With GGA-PBEsol, we obtain for In₂GaP₂As(100) surface (I4̄m2, No. 119) (slab thickness = 8.2 Å) an ionisation energy of 5.0 eV. Calculations on the (110) surface of Ga3PAs2 (C2221) (5.3 Å film) with HSE (remark: doubtful: the cells may differ in a second way, such as a distortion that only some of them made, so their differences needn't come from the stated change) yield a surface energy per unit area of 0.9 J/m2. With HSE, we obtain for the (100) surface of TiPt7 (I4/mmm) (7.8 Å film) a calculated band-gap energy of 0.0 eV. With vdW-DF3-opt1, we obtain for the point defect Si_Ge in GeSH₂ (Cm, No. 8) (1 in every 9 substituted) a calculated maximum gap around the Fermi energy of 2.001 eV and a calculated energy gap between occupied and unoccupied states of 2.001 eV. Calculations on ScSbTe (Pnma, No. 62) with BEEF-vdW (remark: doubtful: the gap is so narrow that the bands may be crossed or inverted) yield a calculated band-gap energy of 0.0 eV. With r²SCAN+rVV10, we obtain for the point defect V_Ca⁰ in CTAS (Ca₃Al₃Si₂TaO₁₄) (46-atom supercell) (remark: doubtful: the cell isn't fully relaxed) a calculated maximum gap around the Fermi energy of 4.488 eV and a calculated energy gap between occupied and unoccupied states of 0.000 eV. With HSE, we obtain for a neutral Al interstitial in AlF3 (Pm-3m) (64-atom cell) a calculated maximum gap around the Fermi energy of 5.204 eV and a calculated energy gap between occupied and unoccupied states of 0.000 eV. In experiments on undoped AlF3 (R-3c), the band gap is 11.0 eV (approximate value). With r²SCAN, we obtain for the point defect Hg_Al in BiAlO₃ (P4mm, No. 99) (1 in every 8 substituted) a lattice parameter a of 3.642 Å, a unit-cell parameter c of 4.680 Å, a mean distance between the dopant and its 5 nearest neighbours of 2.245 Å and a change in average atomic volume of 5.125 %. With GGA-PBEsol, we obtain for Y₂ScGa₆(101̄0) surface (P6/mmm, No. 191) (slab thickness = 6.3 Å) a surface energy per unit area of 1.3 J/m2. Calculations on Ti₂HfIr₂CoAlGa (I2₁2₁2₁, No. 24) with DFT-LDA (remark: doubtful: it includes the strain energy of another functional's geometry) yield an excess enthalpy over a mechanical mixture of P4̄m2 Ti₂HfIr₂CoAl₂ and P4̄m2 Ti₂HfIr₂CoGa₂ of 3.371 meV/atom. Calculations on CuPSe (Pnma) with HSE (remark: doubtful: it includes the strain energy of another functional's geometry) yield a ΔHf of -0.2 eV/atom. With r²SCAN, we obtain for Rh₃Al₄(0001) surface (R3̄m, No. 166) (slab thickness = 20.2 Å) an E_vac − EF of 4.5 eV. Calculations on La₂Ru₃Ni (R3̄m, No. 166) with SevenNet-l3i5 (machine-learned potential) yield a bulk modulus B of 126 GPa. With r²SCAN+D3(BJ)-ATM, we obtain for N substituting for S (4-fold site) in V3S4 (P63/m) (1 in 16) a DOS near EF (about ±0.4 eV) of 0.480 states/eV per atom. With HSE, we obtain for Ni₃ZnSi₂ (P6/mmm, No. 191) a DOS near EF (about ±0.4 eV) of 0.318 states/eV per atom. Calculations on the (11-20) surface of CaNbO3 (R3c) (11.1 Å film) with HISS (remark: doubtful: it includes the strain energy of another functional's geometry) yield a surface energy per unit area of 1.1 J/m2. Calculations on a neutral Cs interstitial in CsScHgF6 (P312) (27-atom cell) with r²SCAN+D3(BJ)-ATM yield a total magnetic moment per cell of 1 μ_B and a largest single-site spin moment (m_max) of 0.206 μ_B. Calculations on Zn₃SeTe₂(101̄0) surface (P6₃mc, No. 186) (slab thickness = 3.6 Å) with r²SCAN yield a surface energy per unit area of 0.2 J/m2. With GGA-PBEsol, we obtain for NiCu₆(001) surface (C2/m, No. 12) (slab thickness = 7.5 Å) a surface energy per unit area of 2.0 J/m2. With r²SCAN, we obtain for Ba2LaRhO6 (Fm-3m) a lattice parameter a of 8.556 Å. Calculations on Ti4Pd2SiGe3 (Amm2) with optB88-vdW yield a DOS near EF (about ±0.4 eV) of 0.687 states/eV per atom. With HSE, we obtain for a neutral Pd vacancy in PdCuZn2 (P4/mmm) (32-atom cell, from the pure elements) (remark: doubtful: it includes the strain energy of another functional's geometry) a defect formation energy of 1.8 eV. Calculations on Y₂Cu₂Ga (C2/c, No. 15) with GGA-PBEsol yield a Debye characteristic temperature from elastic data of 274.1 K. With SevenNet-0+D3(BJ) (machine-learned potential), we obtain for HMgOF (Pmn2₁, No. 31) a mean atomic volume of 9 Å³ per atom. Measurements on HMgOF (Pnma) find a volume of 9.10 Å³/atom (diffraction). Calculations on a neutral Zr vacancy (site 3 of 3) in Hf2Zr5C7 (R-3m) (42-atom cell) with r²SCAN yield a mean outward relaxation of the nearest neighbours around the defect of 0.137 Å and a max. displacement of host atoms of 0.143 Å. With GGA-PBEsol, we obtain for S substituting for Se (site 1 of 2) in ScSe (P63/mmc) (1 in 16) a DOS near EF (about ±0.4 eV) of 0.451 states/eV per atom. Calculations on Ta₄Se₇S (Cm, No. 8) with rVV10 yield a density ρ of 8.001 g/cc, a mean nearest-neighbour distance of 2.596 Å, a lattice parameter a of 25.50 Å, a b of 3.511 Å, a unit-cell parameter c of 6.084 Å and a β angle of the conventional unit cell of 94.15 deg. Calculations on RaMnSbF(100) surface (P4/nmm, No. 129) (slab thickness = 9.0 Å) with r²SCAN (remark: not the ground state) yield a DOS near EF (about ±0.2 eV) of 0.272 states/eV per atom, a DOS spin polarization near EF of 24.69 % and a largest single-site spin moment (m_max) of 3.622 μ_B. With GGA-PBEsol, we obtain for Cs₃RbGd₄Se₈ (R3̄m, No. 166) a bulk modulus B of 37 GPa. Calculations on the point defect V_Co⁰ (next to 11 Co and 1 Pt) in Co₈Pt (I4/mmm, No. 139) (27-atom supercell) with GGA-PBEsol yield a DOS near EF (about ±0.4 eV) of 1.121 states/eV per atom, a DOS spin polarization near EF of -59.22 %, a total magnetic moment per cell of 39.95 μ_B and a largest single-site spin moment (m_max) of 1.811 μ_B. With r²SCAN, we obtain for CuHgSI(010) surface (Pna2₁, No. 33) (slab thickness = 8.3 Å) a conduction band minimum below the vacuum level of 4.1 eV. Calculations on the point defect Fe_Ni in SrNi₂Zn₃ (P6/mmm, No. 191) (1 in every 12 substituted) with HSE yield a DOS near EF (about ±0.4 eV) of 0.389 states/eV per atom, a DOS spin polarization near EF of 0.21 %, a total magnetic moment per cell of 2.485 μ_B and a largest single-site spin moment (m_max) of 3.103 μ_B.